DFT results

Q: What does DFT (PBEsol) give for PtAu4 (Immm)?
A: The formation energy is 0.0 eV/atom.

Q: What does HSE06+D3(BJ) give for CI2OS (P2_1/c) (remark: without LO-TO splitting)?
A: The highest optical phonon frequency at Γ is 1847 1/cm.

Task: estimate the TM result for Ti4FeNi3 (P4/mmm) (remark: doubtful: it includes the strain energy of another functional's geometry).
Answer: formation energy -0.3 eV/atom

Q: What does WC give for CN (Pnnm)?
A: The calculated band gap Eg is 3.9 eV.

Q: What does PET-OMat-S (machine-learned potential) give for Ta3Ru2CN4 (P3m1)?
A: The cell volume per atom is 11 Å³/atom.

Q: What does r2SCAN meta-GGA give for Ba2Mg5Si3 (P4mm)?
A: The formation energy is -0.3 eV/atom.

Task: estimate the PET-OMat-S (machine-learned potential) result for YReNi4 (F-43m).
Answer: cell volume per atom 14 Å³/atom

Task: estimate the PBEsol+DMFT result for FeCo2Pt4Ni (P2/m) (under biaxial strain of +1% in the (100) plane).
Answer: largest persistent d-electron local moment in the paramagnet 2.667 μ_B and max. instantaneous d moment 2.881 μ_B

Task: estimate the PET-OMat-S (machine-learned potential) result for Fe3B (triiron boride) (Pnma) (under biaxial strain of +1% in the (010) plane).
Answer: E_strain 1.868 meV/atom and avg. in-plane stress (+ = tension) 3.049 GPa

Q: What does r2SCAN meta-GGA give for CuAg5 (Cmmm) (under biaxial strain of +3% in the (001) plane)?
A: The distance from Cu to its farthest first-shell neighbor is 2.915 Å and the strain perpendicular to the (001) plane is -4.916 %.

Q: What does r2SCAN meta-GGA give for ordered Hg0.2Mg0.8S (I-4) (+4.5% axial strain in the [110] direction)?
A: The hole effective mass (harmonic mean over directions) is 0.723 m0, the E_strain is 6.477 meV/atom and the axial stress under uniaxial loading (tensile positive) is 2.077 GPa.

Task: estimate the r2SCAN meta-GGA result for Ni3P2 (P-4m2) (+1% axial strain in the [100] direction).
Answer: electronic density of states near the Fermi level (within about 0.2 eV) 0.724 states/eV per atom, E_strain 0.489 meV/atom and axial stress under uniaxial loading (tensile positive) 1.068 GPa

Task: estimate the G0W0+BSE result for AgC6F5 (pentafluorophenylsilver) (Cmcm) (applied [001]–[100] shear of +2.25%).
Answer: energy of the lowest optically active exciton 4.099 eV and BSE refractive index at 589 nm 1.833

Q: What does DFT-LDA give for delta-TaN (Fm-3m) (remark: without LO-TO splitting)?
A: The highest optical phonon frequency at Γ is 420 1/cm.

Task: estimate the HSE06 hybrid DFT result for AlGaSe3 (Pmm2).
Answer: calculated band gap Eg 1.9 eV

Task: estimate the HSE06 hybrid DFT result for In2Ga3P4Sb (Cm) (under uniaxial strain of +2.4% in the [010] direction, other dimensions fixed).
Answer: calculated minimum direct energy gap 1.389 eV

Task: estimate the r2SCAN meta-GGA result for K2Zr2O5 (C2/m).
Answer: electron band mass 0.54 m0

Task: estimate the DFT (PBEsol) result for Sr4In2Ge2BiAs (Pm).
Answer: electronic density of states near the Fermi level (within about 0.2 eV) 0.117 states/eV per atom

Q: What does TASK give for AuGaSe2 (P4_2/m)?
A: The strong-absorption onset (α = 10 μm⁻¹) is 3.976 eV, the reflectance (589 nm) is 13.49 %, the refractive index n (λ = 589 nm) is 2.161, the imaginary refractive index (589 nm) is 0.000, the refractive index n (λ = 193 nm) is 2.640 and the imaginary refractive index (193 nm) is 1.415.

Task: estimate the PET-OMat-S (machine-learned potential) result for In4BP2Sb3 (C2) (remark: without LO-TO splitting).
Answer: highest optical phonon frequency at Γ 390 1/cm

Q: What does HSE12 give for CoAg7 (Fm-3m) (remark: not the ground state)?
A: The cell volume per atom is 17 Å³/atom.

Task: estimate the r2SCAN meta-GGA result for Lu2AsTe (P6_3/mmc) (cell parameters taken from Sc2AsTe).
Answer: electronic density of states near the Fermi level (within about 0.2 eV) 0.376 states/eV per atom, VRH shear modulus G 64.48 GPa, E_VRH 162.7 GPa, C11 173.8 GPa, C12 72.43 GPa and C13 87.59 GPa

Q: What does r2SCAN+rVV10 give for Co2AlSi2 (P-3m1)?
A: The calculated band gap Eg is 0.0 eV.

Q: What does EAM (force field) give for Co3AgCu3 (I4mm)?
A: The bulk modulus K is 128 GPa.

Q: What does r2SCAN meta-GGA give for La3Ni2O6 (I4/mmm) (at 2 GPa)?
A: The a is 3.918 Å, the unit cell dimension c is 19.39 Å, the theoretical density is 7.032 g cm⁻³, the avg. NN distance rNN is 2.152 Å, the shortest Ni–neighbor distance in the first coordination shell is 1.959 Å and the distance from Ni to its farthest first-shell neighbor is 1.959 Å.
In the lab, La3Ni2O6 (I4/mmm) at ambient pressure shows a = 3.969, c = 19.315 Å (298 K, diffraction).

Q: What does DFT (PBEsol) give for Mn5Fe (Amm2) (remark: doubtful: the average over energy may be far from the value at the Fermi level itself, and can even change the other way)?
A: The electronic density of states near the Fermi level (within about 0.2 eV) is 1.231 states/eV per atom.

Task: estimate the rev-vdW-DF2 result for Ta2GaSe2 (R-3m) (under biaxial strain of +0.75% in the (0001) plane).
Answer: cell volume per atom 20 Å³/atom

Q: What does DFT (PBEsol) give for Ag3Pd3InSb (Imm2) (-1.2% biaxial strain in the (010) plane)?
A: The cell volume per atom is 17 Å³/atom.

Q: What does DFT (PBEsol) give for FrNa2LiCu2P2 (C2/m) (pressure: 4 GPa)?
A: The distance from P to its farthest first-shell neighbor is 2.397 Å and the volume strain εV is -15.03 %.

Task: estimate the DFT (PBEsol) result for RhCo4 (I4/m).
Answer: formation energy 0.1 eV/atom

Task: estimate the r2SCAN+D3(BJ) result for C5H4N2O3S2 (P-1) (-3.6% biaxial strain in the (001) plane).
Answer: calculated band gap Eg 2.3 eV

Q: What does DFT (PBEsol) give for PbZnSSe (R3m) (cell parameters taken from HgZnSSe)?
A: The electron band mass is 0.52 m0.